Simulation summary

When a two-dimensional structure of brucite MgH₂O₂ (2L) is calculated with optB86b-vdW, the calculated electronic band gap is 3.01 eV.
When tetragonal Co₂HfSi₂ [I4/mmm] is calculated with PET-OMat-S (machine-learned potential), the volume per atom is 13.4 Å³/atom.
When BiSbSe2Te (alloy, R-3m) is measured, the band gap is 0.16 eV (300 K, onset of infrared transmittance). We ran PBE+D3(BJ) on monoclinic BiSbSe₂Te [C2/m] and found that its calculated electronic band gap is 0.25 eV.
When a neutral O vacancy (next to 1 Nb) in Li2TaNbO6 [Amm2] (30-atom cell, from the pure elements) is calculated with PBE, the ΔE_f is 5.32 eV.
When the (112̄0) facet of rhombohedral Ga₂CO [R3m] (9.9 Å thick) is calculated with r2SCAN (remark: doubtful: the cells may differ in a second way, such as a distortion that only some of them made, so their differences needn't come from the stated change), the E_vac − E_VBM is 4.58 eV.
We ran revPBE on InGa2Al2As5 [R3m] and found that its calculated smallest direct gap is 0.636 eV.
When a two-dimensional structure of 2H-WSSe (2L) is calculated with PBE+D3(BJ), the cleavage energy E_cl is 0.64 J m-2.
We ran revTPSS on orthorhombic W₂S₃O₃ [Fmmm] (remark: doubtful: it includes the strain energy of another functional's geometry) and found that its ΔH_mix relative to WO₃ (Pm3̄m) and WS₃ (Pm3̄m) is 64.91 meV per atom.
When a neutral Fe vacancy in NbFeSb [F-43m] (24-atom cell) is calculated with PBE (remark: doubtful: the moment doesn't fit the electron count, so bands are partly filled on this k-mesh), the M_tot per cell is 1.699 μB and the maximum site-projected spin moment is 0.202 μB.
We ran revTPSS on neutral Li at an interstitial site (Liᵢ) in pyrite-type PtP₂ (supercell size: 24 atoms, chemical potential limit: Pt-rich) (remark: doubtful: it includes the strain energy of another functional's geometry) and found that its ΔE_f is 1.62 eV.
We ran PET-OMat-S (machine-learned potential) on tetragonal MnNi₄ [I4/mmm] and found that its c44 is 133.1 GPa, its Voigt-Reuss-Hill Poisson ratio ν_VRH is 0.184, its polycrystalline longitudinal elastic wave velocity v_l is 5.213 km/s, its transverse acoustic velocity v_T in polycrystalline form is 3.243 km/s and its elastic Debye temperature θ_D is 481.6 K.
When a neutral vacancy on the Cs sublattice (V_Cs) in tetragonal CsMn₂P₂ [I4/mmm] (pure-element reservoirs, 25-atom supercell) is calculated with r2SCAN (remark: doubtful: it includes the strain energy of another functional's geometry), the ΔE_f is 1.37 eV.
When the (010) facet of monoclinic ordered Hf₀.₅Zr₀.₅H₂ [C2/m] (5.3 Å thick) is calculated with PBEsol, the specific surface energy is 2.16 J m-2.
When orthorhombic ordered In₀.₂₅Al₀.₇₅As [Amm2] is calculated with PBEsol, the directional harmonic mean hole mass ⟨1/m_h*⟩⁻¹ is 0.178 m_e.
When BaFCl (P4/nmm) is measured, a = 4.39, c = 7.23 Å (E0_1 type) and the density is 4.51 g/cm³ (tetragonal, 291 K). We ran r2SCAN on matlockite-type BaFCl and found that its unit cell dimension a is 4.400 Å, its c-axis lattice parameter is 7.228 Å, its density is 4.551 g/cm³, its average nearest-neighbor distance is 2.839 Å and its shortest nearest-neighbor distance is 2.649 Å.
Measurements on AgI (F-43m) find a bulk modulus of 24.3 GPa (cubic ZnS type, mean cation polyhedral modulus, equals crystal's by symmetry). When zinc blende AgI is calculated with WC, the K_0 is 37 GPa.
When the (112̄0) facet of hexagonal AlV [P6̄m2] (8.2 Å thick) is calculated with PBEsol, the average nearest-neighbor distance is 2.552 Å, the geometric slab thickness excluding atomic radii is 6.898 Å and the shortest nearest-neighbor distance is 2.448 Å.
When AuCuSb2 [P-3m1] is calculated with PBEsol, the DOS within ~0.2 eV of E_F is 0.426 states/eV per atom and the average Fermi velocity is 8.144 10⁵ m/s.
When the (101̄0) facet of hexagonal Sn₂CGe [P6₃mc] (13.5 Å thick) is calculated with PBEsol, the average nearest-neighbor distance is 2.306 Å, the geometric slab thickness excluding atomic radii is 13.75 Å and the shortest nearest-neighbor distance is 2.108 Å.
We ran r2SCAN on substitutional Si on the Ga site (Si_Ga) in monoclinic ordered Ga₀.₄Al₀.₆Sb [C2] (site fraction 1/6) (remark: doubtful) and found that its substitutional energy is 1.67 eV.
When monoclinic Li₁₂Cl₉I₂Br [C2/m] is calculated with PBE, the directional harmonic mean hole mass ⟨1/m_h*⟩⁻¹ is 0.670 m_e and the ΔH_mix relative to Li₄Cl₃Br (R3̄m) and Li₄Cl₃I (R3̄m) is 0.959 meV per atom.
We ran PBEsol on monoclinic K₃GaO₃ [C2/m] and found that its calculated largest spacing between adjacent energy levels near the Fermi level is 2.801 eV and its calculated energy of the lowest unoccupied state relative to the highest occupied state is 2.801 eV.
We ran LDA on a (111) slab of Al (roughly 12 Å in thickness, outermost Al sites occupied by Sn) and found that its work function is 4.38 eV.
We ran r2SCAN on the (112̄0) facet of trigonal Ge₅C [P3m1] (3.8 Å thick) and found that its E_vac − E_VBM is 4.85 eV.
We ran PBEsol on neutral Ne at an interstitial site (Neᵢ) in orthorhombic YSc₂InN₄ [Pmm2] ((001) biaxial strain ε = +2% (indexed on the ordered crystal's axes), 32 atoms per cell, elemental reference states) and found that its ΔE_f is 5.19 eV.
We ran PBEsol on the (112̄0) facet of trigonal Al₂BAs₃ [P3m1] (7.6 Å thick) and found that its electron affinity χ is 4.44 eV.
When monoclinic IrPd₂NiGe₂ [P2₁/m] is calculated with SevenNet-0 (machine-learned potential) (remark: without LO-TO splitting), the ω_max(Γ) is 247 cm-1.
When neutral interstitial Se (Seᵢ) in orthorhombic ordered GaSe₀.₇₅S₀.₂₅ [Imm2] (pure-element reservoirs, 32-atom supercell) is calculated with LDA (remark: doubtful: it includes the strain energy of another functional's geometry), the ΔE_f is 1.45 eV.
When trigonal NbSi₅C₃Ge₃ [P3m1] is calculated with LAK, the DOS within ~0.4 eV of E_F is 0.233 states/eV per atom.
We ran PBEsol on a (100) slab of LaGaO₃ (~8 Å thick) and found that its E_vac − E_VBM is 6.03 eV.
We ran PBEsol on the (0001) surface of In2S3 [R-3c] (8.8 Å film) and found that its E_vac − E_VBM is 6.84 eV.
We ran PBE on a neutral vacancy on the Hf sublattice (V_Hf) (site 1 of 2) in rhombohedral ordered Hf₀.₆Ti₀.₄N [R3̄m] (40 atoms per supercell) and found that its mean outward NN displacement Δr around the defect is 0.072 Å and its maximum change in position of a host atom is 0.109 Å.